Calculated properties

| crystal | space group | system | theory | remark | result | lab value |
|---|---|---|---|---|---|---|
| TiMo2NbS8 | P3m1 | -1% biaxial strain in the (0001) plane | GFN1-xTB (tight binding) | - | density of states within about 0.4 eV of the Fermi level 0.417 states/eV per atom; energy relative to the unstrained cell 1.726 meV/atom; mean in-plane stress, positive in tension -1.788 GPa | - |
| TiMoN2 | P-6 | +1.5% biaxial strain in the (0001) plane | GGA-PBEsol | - | lattice constant a 5.135 Å; lattice constant c 5.497 Å; density 6.818 g/cm³; mean distance to the nearest neighbour 2.023 Å; shortest distance from N to its first shell of neighbours 1.983 Å; longest distance from N to its first shell of neighbours 2.109 Å | - |
| AuMn2TiO4 | Pmmm | - | MACE-MPA-0 (machine-learned potential) | - | volume 12.2 Å³/atom | - |
| In5P2As2Sb | Imm2 | -1.5% biaxial strain in the (001) plane | PET-OMAD-S+D3(BJ) (machine-learned potential) | - | volume 27.0 Å³/atom | - |
| body-centered cubic gold | - | - | optB88-vdW | - | calculated band gap 0.00 eV | Au (Fm-3m): band gap 0 eV (a metal, no gap) |
| zinc-blende cadmium(II) sulfide | - | at 6 GPa | r2SCAN+D3(BJ) | - | calculated smallest direct gap 1.715 eV | CdS (cubic, F-43m) at ambient pressure: band gap 2.5 eV (direct) |
| brucite-type H2NiO2 | - | at 0.5 GPa | r2SCAN+rVV10 | - | lowest optical phonon at the zone centre (negative if imaginary) 335.3 cm⁻¹ | - |
| ScTaB4 | Pmmm | -1.5% biaxial strain in the (001) plane | GGA-PBE | - | volume 9.2 Å³/atom | - |
| Pb2MnWO6 | R-3m | - | r²SCAN | - | net magnetic moment 0.00 μB/atom | - |
| NbRu | P4/mmm | -0.5% uniaxial strain along [110] | GGA-PBE | without LO-TO splitting | highest zone-center phonon frequency 149 cm-1 | - |
| ZrTaSe4 | P-3m1 | - | DFT-LDA | - | density of states within about 0.2 eV of the Fermi level 0.441 states/eV per atom | - |
| MnFePtCo | Pmmm | - | GGA-PBEsol | - | net magnetic moment 0.00 μB/atom | - |
| MoCrSi2 | P2_1 | -0.8% biaxial strain in the (001) plane | r²SCAN | - | density of states within about 0.2 eV of the Fermi level 0.511 states/eV per atom; spin polarisation near the Fermi level 22.91 % | - |
| rock-salt TiN | Fm-3m | -0.5% uniaxial strain along [001] | DFT-LDA | - | density of states within about 0.2 eV of the Fermi level 0.395 states/eV per atom; mean Fermi velocity 7.388 10⁵ m/s; energy relative to the unstrained cell 0.444 meV/atom; uniaxial stress, positive in tension -3.112 GPa | - |
| TiPtSe4 | P2/m | - | r2SCAN+D3(BJ) | - | volume 21.9 Å³/atom | - |
| SnGeSeTe | Pm | - | rev-vdW-DF2 | - | shortest distance from Ge to its first shell of neighbours 2.547 Å; longest distance from Ge to its first shell of neighbours 2.803 Å | - |